DFT-r2SCAN predicts that Ba₂Zn₃InGe₄ (space group P-4m2) has a Ba 5d partial density of states at the Fermi level per eV per Ba atom of 0.14, a Zn 3d partial density of states at the Fermi level per eV per Zn atom of 0.010, an In 5s partial density of states at the Fermi level per eV per In atom of 0.096, an In 5p partial density of states at the Fermi level per eV per In atom of 0.080, a Ge 4s partial density of states at the Fermi level per eV per Ge atom of 0.029 and a Ge 4p partial density of states at the Fermi level per eV per Ge atom of 0.31. DFT-r2SCAN gives La₂CuSi (space group Amm2) an imaginary part of the interband dielectric function at 0.5 eV of 47, an imaginary part of the interband dielectric function at 0.75 eV of 45, an imaginary part of the interband dielectric function at 1 eV of 33, an imaginary part of the interband dielectric function at 1.25 eV of 25, an imaginary part of the interband dielectric function at 1.5 eV of 21 and an imaginary part of the interband dielectric function at 2 eV of 20. DFT-r2SCAN predicts that YIn2Ga (space group P4/mmm) has an unscreened free-carrier plasma energy ħω_p of 6.48 eV, a smallest eigenvalue of the unscreened plasma frequency tensor of 6.06 eV, a lowest plasmon frequency of 12.70 eV, a localized surface plasmon resonance quality factor −ε_1/ε_2 at 633 nm of 0.44, an α_s (opaque sample) of 29 % and a daylight transmission at 10 nm thickness of 15 %. r²SCAN+U+rVV10 shifted to the HSE06 gap predicts that FeOBr (space group Pmmn) has a RI (long-wavelength limit) of 2.25, a high-frequency dielectric constant ε_∞ of 5.06, an index of refraction at 589 nm of 2.44, a long-wavelength refractive-index anisotropy of 0.219, a Δn at 589 nm of 0.296 and a direct-transition absorption onset at α = 1 × 10⁴ cm⁻¹ of 2.85 eV. DFT-r2SCAN predicts that LaCu₂ZnAl (space group I-4m2) has an E_f of -0.31 eV atom⁻¹. DFT-r2SCAN predicts that EuBi₂O₄Br (space group P4/mmm) has a maximum integrated spin magnetization within an atomic sphere of 6.00 μB. DFT-r2SCAN predicts that Nb₅Sn (space group Cmmm) has a 4d-projected electron count per Nb site in the occupied bands of 4.3, a centroid of the occupied Nb 4d PDOS (E_F = 0) of -1.82 eV, a 5s-projected electron count per Sn site in the occupied bands of 1.2, a centroid of the occupied Sn 5s PDOS (E_F = 0) of -8.42 eV, a 5p-projected electron count per Sn site in the occupied bands of 2.9 and a centroid of the occupied Sn 5p PDOS (E_F = 0) of -3.30 eV. GW (G0W0@r²SCAN) predicts that LiNb₃O₈ (space group P2₁/c) has a calculated energy gap of 4.83 eV. Measurements on LiNb3O8 (P21/c) find a band gap of 3.71 eV (powder, diffuse reflectance). r²SCAN+rVV10 shifted to the HSE06 gap predicts that Rb₃Sc₃TiSe₈ (space group R-3m) has a RI (long-wavelength limit) of 2.58, a high-frequency dielectric constant ε_∞ of 6.63, an index of refraction at 589 nm of 2.84, a long-wavelength refractive-index anisotropy of 0.336, a Δn at 589 nm of 0.271 and a direct-transition absorption onset at α = 1 × 10⁴ cm⁻¹ of 1.55 eV. r²SCAN+U gives KCuCrF₆ (space group P2₁/c) a bulk/shear modulus ratio of 2.02, a longitudinal wave velocity of 4.65 km s⁻¹, a transverse elastic wave velocity v_t of 2.54 km s⁻¹, an average elastic wave velocity v_m of 2.83 km s⁻¹, a Θ_D of 354 K and a minimum lattice thermal conductivity κ_min of 0.96 W/(m·K). DFT-HSE06 gives Eu₂ZnP₂ (space group Cmc2₁) a calculated energy gap of 0.10 eV. DFT-HSE06 gives NiRhAs (space group Pnma) a calculated energy gap of 0.00 eV.